First-principles data

tetragonal ordered Sn₀.₂Si₀.₈ (space group I-4m2), ε_biax = +2% in the (001) plane by r2SCAN → lattice constant a 4.076 Å, lattice constant c 28.00 Å, density 3.300 g/cm³, mean distance to the nearest neighbour 2.442 Å, shortest distance from Sn to its first shell of neighbours 2.570 Å, longest distance from Sn to its first shell of neighbours 2.570 Å
monoclinic Nb₂S₅Se₃V₂ (space group Pm) by rev-vdW-DF2 → density of states within about 0.4 eV of the Fermi level 0.596 states/eV per atom, spin polarisation near the Fermi level 11.04 %, largest spin moment on one atom 0.807 μB
trigonal Bi₂Se (space group P-3m1), +2.25% [11-20]/[1-100] shear strain by HSE06+D3(BJ) → calculated band gap 0.00 eV
tetragonal vanadyl arsenate (space group P4/nmm), fixed VPO₅ cell by TASK → calculated smallest direct gap 2.932 eV
rhombohedral Hg₂Pb₂S₃Se (space group R3m) by r2SCAN (remark: doubtful: it includes the strain energy of another functional's geometry) → energy of formation -0.34 eV/atom
tetragonal SnTi₆Zn (space group P4/mmm), [001] axis strained uniaxially by -3% by PBEsol → density of states within about 0.4 eV of the Fermi level 1.294 states/eV per atom, energy relative to the unstrained cell 3.039 meV/atom, uniaxial stress, positive in tension -1.677 GPa
Pd6AgAl2 (space group Fmmm) by PET-OMat-S (machine-learned potential) → energy of formation -0.54 eV/atom
MnCo3 (space group P63/mmc), on the lattice of WCo3 by PBEsol (remark: doubtful) → density of states within about 0.2 eV of the Fermi level 1.398 states/eV per atom, spin polarisation near the Fermi level -57.83 %, largest spin moment on one atom 2.687 μB; vs measured: unstrained Co0.75Mn0.25 (alloy, Fm-3m): ordered moment 0.6 μB (for Co, average moment)
AgCu2GaTe4 (space group Fmm2) by HSE06 → calculated band gap 0.00 eV
rhombohedral CdPb₂Se₄Sn (space group R-3m) by PBEsol → lowest optical phonon at the zone centre (negative if imaginary) 41.49 cm⁻¹
monoclinic AlGa₄In₃P₈ (space group Pm), +2.25% [100]/[010] shear strain by LDA → hole mass (harmonic mean over directions) 0.193 m_e
Ni4Rh (space group I4/m) by PBEsol → volume 11.1 Å³/atom
monoclinic BiCuTe (space group C2/c) by r2SCAN → elastic Debye temperature 154.0 K
monoclinic La₅O₁₂Sn₂ (space group C2/m) by SevenNet-0 (machine-learned potential) → lowest optical phonon at the zone centre (negative if imaginary) 76.63 cm⁻¹
Mg2Zn6SeSTe6 (space group Cm) by r2SCAN → mean electron mass 0.14 m_e
triclinic Se₈TaTi₂V (space group P-1), fixed TaVSn₂Se₈ cell by HSE06 → net moment 0.17 μB/atom
fergusonite LaNbO4 (space group C2/c), +1.5% shear strain between [100] and [010] by PET-MAD-S 1.6+D3(BJ) (machine-learned potential) → energy relative to the unstrained cell 0.466 meV/atom, shear stress 0.715 GPa
cubic antiperovskite Ca₃GeO (space group Pm-3m) by MACE-MPA-0 (machine-learned potential) → longitudinal speed of sound in a polycrystal 6.222 km/s, transverse speed of sound in a polycrystal 3.818 km/s, elastic Debye temperature 448.7 K
HfSn2Se6 (space group R-3) by rev-vdW-DF2 → volume 26.2 Å³/atom
tetragonal Mn₃Nb₅ (space group P4/mmm) by LDA → energy of formation -0.07 eV/atom
tetragonal Co₄MoNb₅ (space group P4/mmm) by r2SCAN → density 9.085 g/cm³, mean distance to the nearest neighbour 2.660 Å, lattice constant a 3.199 Å, lattice constant c 14.22 Å, mean distance from the Nb site to its 14 nearest neighbours 2.848 Å
triclinic AsSe₄Tl₃Zn (space group P1), ε_biax = +0.5% in the (001) plane by HSEsol → calculated band gap 0.68 eV
tetragonal CuRuW (space group I4mm) by r2SCAN (remark: doubtful: the cell is unstable against strain in DFT) → elastic constant C11 253.8 GPa, elastic constant C12 296.8 GPa, elastic constant C13 211.4 GPa, elastic constant C33 377.4 GPa, elastic constant C44 132.3 GPa
Ga5N3As2 (space group C2) by r2SCAN+D3(BJ)-ATM+SOC → hole mass (harmonic mean over directions) 0.239 m_e
monoclinic PtSi₃Zr (space group P2/m) by r2SCAN+rVV10 → calculated band gap 0.00 eV
Co3Si (space group Pmmn) by PBEsol → energy of formation -0.32 eV/atom
ilmenite-type zinc metasilicate (space group R-3), [0001] axis strained uniaxially by +1.2% by HSE06 → calculated band gap 5.77 eV
monoclinic Al₅As₂N₃ (space group Cm) by SOGGA → volume 14.2 Å³/atom
orthorhombic Al₂MoO₈Sb (space group Cmmm) by TASK (remark: not the ground state) → mean electron mass 2.10 m_e
tetragonal Hf₂O₈SiZr (space group P-42m) by PBEsol → median energy of the optical transitions 8.976 eV
Li6PO5I (space group F-43m) by rSCAN → median energy of the optical transitions 9.761 eV
Sr2SeI2 (space group R-3m) by PBEsol+D3(BJ) → energy of formation -2.10 eV/atom